1. BeIn2N4Si (I-42m, no. 121): r²SCAN average volume per atom 11.7 A^3/atom
2. CuMgP (F-43m, no. 216): PET-OMat-S (machine-learned potential) average volume per atom 16.5 A^3/atom
3. CaTe3Y2 (P-3m1, no. 164): GGA-PBEsol average volume per atom 29.0 A^3/atom
4. In8Se (I4/mmm): GGA-PBEsol average volume per atom 25.4 A^3/atom
5. CaGa4NiPd2 (R-3m, no. 166): PET-OMat-S (machine-learned potential) average volume per atom 17.5 A^3/atom
6. ordered Cd0.5Hg0.5S (Cmmm, no. 65): PET-OMAD-S (machine-learned potential) average volume per atom 26.3 A^3/atom
7. GaSbSeTe2 (Cm, no. 8): rev-vdW-DF2 (remark: doubtful: a reported test of magnetic order or of stability may not show what is said of it) average volume per atom 30.5 A^3/atom
8. NbPt3 (Pmmn, no. 59): PET-OMat-S (machine-learned potential) average volume per atom 16.0 A^3/atom [experiment: NbPt3 (P21/m): volume 15.35 Å³/atom (diffraction)]
9. Hf2N3Ti (P21/m, no. 11): r²SCAN average volume per atom 11.0 A^3/atom
10. Ag2AuPd5 (Cmmm, no. 65): r²SCAN average volume per atom 15.8 A^3/atom
11. Hf3TaSiGe (Aem2): GGA-PBEsol average volume per atom 17.8 A^3/atom
12. BaCaSr4 (P4/mmm, no. 123): PET-MAD-S 1.6 (machine-learned potential) average volume per atom 54.7 A^3/atom
13. AgZn2 (P63/mmc, no. 194): HSE average volume per atom 15.6 A^3/atom
14. Ni6SeSnTe (I4mm, no. 107): r²SCAN average volume per atom 14.4 A^3/atom
15. BCo2HfSi (I4mm, no. 107): PET-OMat-S (machine-learned potential) average volume per atom 11.7 A^3/atom
16. SrAuAl6 (P4/mmm): PBEsol+SOC average volume per atom 20.1 A^3/atom
17. HfS2Se2Sn (P2/m, no. 10): rev-vdW-DF2 average volume per atom 24.4 A^3/atom
18. ZrSnSe4 (C2/m): rev-vdW-DF2 average volume per atom 26.0 A^3/atom
19. Po3Se (Im-3m, no. 229): HSE average volume per atom 32.6 A^3/atom
20. AlSiTe (R-3m, no. 166): LDA+SOC average volume per atom 26.0 A^3/atom
21. Cd2ZnS2Se (Cmc21): MACE-MPA-0 (machine-learned potential) average volume per atom 25.3 A^3/atom
22. MgYScPd3 (I4/mmm): GGA-PBEsol average volume per atom 18.0 A^3/atom
23. CaIn4MgNi2 (Amm2, no. 38): GGA-PBEsol average volume per atom 19.8 A^3/atom
24. CaPtSi (Pnma, no. 62): GGA-PBEsol average volume per atom 18.2 A^3/atom